DFT results

P$_{\mathrm{O}}$ in LN-type ZnTiO$_3$ (1 out of 24) was studied in DFT-r2SCAN, where its total spin magnetic moment of the cell equals 1 Bohr magnetons and its max. atomic spin moment m$_s$ equals 0.383 Bohr magnetons. FrNaS (Cmcm) was studied in DFT-PBEsol, where its directionally averaged hole effective mass (harmonic mean) equals 1.109 mₑ. Within HSE12s, ZrSnS$_3$Se (Cm) is found to have a N(E) within ~0.4 eV of E$_F$ of 0.042 states/eV per atom. Pd$_2$InPb$_3$ (Fmm2) was studied in DFT-r2SCAN, where its average distance d$_{avg}$ from Pb to the 15 nearest atoms equals 3.396 Å. Within DFT-PBEsol, SnSO5 (C2/c) is found to have a static dielectric constant ε$_0$ of 8.6. Fe$_{\mathrm{Sn}}$ in Sr$_2$SnO$_4$ (Cmce) (1 out of 4) was studied in RS-DDH, where its calculated widest gap in the density of states around E$_F$ equals 2.544 eV, its calculated HOMO-LUMO gap equals 2.544 eV, its total spin magnetic moment of the cell equals 4 Bohr magnetons and its max. atomic spin moment m$_s$ equals 3.505 Bohr magnetons. Experimentally, undoped Sr2SnO4 (Cmce) has an optical gap of 4.6 eV (roughly, at an unstated temperature, by optical absorption). Within DFT-r2SCAN, neutral V$_{\mathrm{Zr}}$ in ScZr$_2$ZnN (P4/mmm) (simulation box of 30 atoms) is found to have a N(E) within ~0.4 eV of E$_F$ of 0.521 states/eV per atom. Within DFT-PBEsol, neutral Al$_{\mathrm{C}}$ (next to 6 Ti) in HfTi$_4$Al$_2$C$_3$ (R$\bar{3}$m) (40-atom simulation cell, with respect to the elemental phases) is found to have a formation enthalpy of 5.56 eV. Mo$_2$Mn$_2$CrFe (C2/m) was studied in DFT-HSE06, where its calculated VBM–CBM gap equals 0.00 eV. Within SevenNet-l3i5 (machine-learned potential), a neutral Hf-on-Ta antisite (site 5 of 5) in HfTa7C8 (P2/m) (32-atom cell, from the pure elements) is found to have a formation enthalpy of -0.96 eV. Neutral Li$_{\mathrm{i}}$ in ordered ScP$_{0.5}$As$_{0.5}$ (R$\bar{3}$m) (28-atom simulation cell, with respect to the elemental phases) was studied in DFT-r2SCAN, where its formation enthalpy equals 0.61 eV. Within PBEsol+D3(BJ), a (100)-oriented surface of Cd$_3$S$_2$Te (Imm2) (8.5 Å thick film) is found to have a CBM depth below vacuum of 4.17 eV. Within MACE-MPA-0+D3(BJ) (machine-learned potential), a sheet of Mo2S2SeTe (Pm) (4 layers) is found to have a cleaving energy of 0.57 J/m2. A (0001)-oriented surface of Lu$_2$O$_3$ (R$\bar{3}$c) (9.8 Å thick film) was studied in r2SCAN+SOC, where its E$_{surf}$ equals 1.77 J/m2. Within DFT-PBEsol, Cl$_{\mathrm{C}}$ in Al$_4$CO$_4$ (Cmc2$_1$) (1 out of 4) is found to have a total spin magnetic moment of the cell of 1 Bohr magnetons and a max. atomic spin moment m$_s$ of 0.053 Bohr magnetons. PtTe (P4$_2$/mmc) was studied in DFT-PBEsol, where its cell volume per atom equals 26.2 Å3/atom. Experimentally, PtTe (P63/mmc) has a volume of 19.93 Å³/atom (diffraction). A (110)-oriented surface of Sc$_4$RuZn (P4/mmm) (9.1 Å thick film) was studied in DFT-PBEsol, where its E$_{surf}$ equals 1.47 J/m2. Within r2SCAN+D3(BJ)-ATM, Sr$_4$RhAg (C2/c) is found to have a N(E) within ~0.4 eV of E$_F$ of 0.572 states/eV per atom. Within DFT-PBEsol, a (110)-oriented surface of MnFeCoPd (P4mm) (7.7 Å thick film) is found to have an E$_{surf}$ of 2.19 J/m2. W$_{\mathrm{Sb}}$ in SnSb$_2$Te$_4$ (R$\bar{3}$m) (1 out of 8) was studied in r2SCAN+rVV10, where its cell parameter a equals 4.310 Å, its cell parameter along the c axis equals 41.83 Å, its mean distance between the dopant and its 6 nearest neighbours equals 2.829 Å and its relative change in mean atomic volume equals -1.660 %. Within HSE12s, a (001)-oriented surface of Ti$_4$In$_2$C (I4$_1$/amd) (19.1 Å thick film) is found to have a workfunction of 4.02 eV. Sc$_{\mathrm{Ba}}$ in LiBaP (P$\bar{6}$m2) (1 out of 8) was studied in HISS, where its calculated widest gap in the density of states around E$_F$ equals 1.230 eV, its calculated HOMO-LUMO gap equals 0.000 eV, its total spin magnetic moment of the cell equals 1 Bohr magnetons and its max. atomic spin moment m$_s$ equals 0.382 Bohr magnetons. Within DFT-PBEsol, La$_4$AgAl (P4/mmm) is found to have a lowest zone-centre optic mode frequency (negative when imaginary) of 36.84 cm⁻¹. A (100)-oriented surface of CaMgGa$_2$Al (I$\bar{4}$m2) (10.6 Å thick film) was studied in r2SCAN+rVV10, where its N(E) within ~0.2 eV of E$_F$ equals 0.355 states/eV per atom.